At the r²SCAN level, monobasic lead sulfate (Pb₂O(SO₄)) (C2/m, monoclinic) shows a theoretical density of 6.95 g/cm³ and a cohesive energy of the solid of 4.37 eV atom⁻¹. As measured, Pb2O(SO4) (C2/m) has a density of 6.92 g/cm³ (lanarkite, given as specific gravity).

At the r2SCAN+U level, OsVF6 (P-1) shows a theoretical density of 5.83 g/cm³.

At the HSE level, ordered In₀.₅Al₀.₅Sb (R3m, rhombohedral) shows a computed bandgap of 1.08 eV.

At the r²SCAN level, Cu₁₁O₆ (P3̄m1, trigonal) shows a theoretical density of 6.02 g/cm³, a formation energy with respect to competing phases of 56 meV atom⁻¹, a cohesive energy of the solid of 4.00 eV atom⁻¹ and a density of states at the Fermi level of 0.53 per eV per atom.

At the r2SCAN+U level, Cr3Ir4O14 (Pnnm) (remark: the magnetic order is undecided) shows a net magnetic moment μ of 0.00 μB/atom.

According to r2SCAN+rVV10, Au₂TcBr₆ (I4/m, tetragonal) has a theoretical density of 5.96 g/cm³, a formation energy with respect to competing phases of 112 meV atom⁻¹ and a cohesive energy of the solid of 2.83 eV atom⁻¹.

According to GGA-PBE, La₂Mg₃Bi₄ (P3̄m1, trigonal) has a ΔHf of -0.58 eV atom⁻¹.

According to HSE, CoPt₃O₆ (Cmmm, orthorhombic) has a computed bandgap of 1.29 eV.

At the r²SCAN level, Na₂LiNbO₄ (C222₁, orthorhombic) shows a volume per atom of 14.3 Å3/atom.

At the r2SCAN+D4 level, TaTeSe (C2/m, monoclinic) shows a computed bandgap of 0.00 eV.

According to r²SCAN, CsNaFe₂O₄ (P2₁, monoclinic) has a volume per atom of 16.4 Å3/atom.

According to HSE06+D3, Na4BiO4Cl (C2/m) has a net magnetic moment μ of 0.00 μB/atom.

According to r²SCAN, CsK₂RhF₆ (F4̄3m, cubic) has a ΔHf of -2.62 eV atom⁻¹.

According to r²SCAN, EuZr₄S₅ (P6̄m2, hexagonal) has a volume per atom of 18.9 Å3/atom.

At the r²SCAN level, tetragonal barium molybdate shows a theoretical density of 4.91 g/cm³, a formation energy with respect to competing phases of -116 meV atom⁻¹ and a cohesive energy of the solid of 5.93 eV atom⁻¹. Measurements on BaMoO4 (I41/a) find a density of 4.975 g/cm³ (scheelite).

According to r²SCAN, NaYHg₂O₄ (C2/m, monoclinic) has a shear elastic modulus of 23 GPa and an elastic modulus of 60 GPa.

At the r2SCAN+rVV10 level, CsK(OH)2·6H2O (Amm2) shows a ΔHf of -1.19 eV atom⁻¹.

According to r²SCAN, TlCu₂VO₄ (P4̄2₁c, tetragonal) has a net magnetic moment μ of 0.00 μB/atom.

According to r²SCAN, KAgBi2O4 (C2) has a theoretical density of 7.39 g/cm³, a formation energy with respect to competing phases of 65 meV atom⁻¹ and a cohesive energy of the solid of 3.58 eV atom⁻¹.

At the r²SCAN level, TiMo₃Sn (R3m, rhombohedral) (no spin) shows a volume per atom of 16.5 Å3/atom.

At the r2SCAN+rVV10 level, RbGaTe2 (C2/c) shows a computed bandgap of 1.66 eV.

At the DD-r2SCANH with spin-orbit coupling level, LaHSe (P6₃/mmc, hexagonal) shows a computed bandgap of 3.27 eV.

At the GGA-PBE level, orthorhombic cadmium diphosphide shows a volume per atom of 23.9 Å3/atom. When it is measured, the volume is 23.07 Å³/atom (diffraction).

At the r2SCAN+U level, LiMnTiO₄ (C2/c, monoclinic) shows a ΔHf of -2.64 eV atom⁻¹.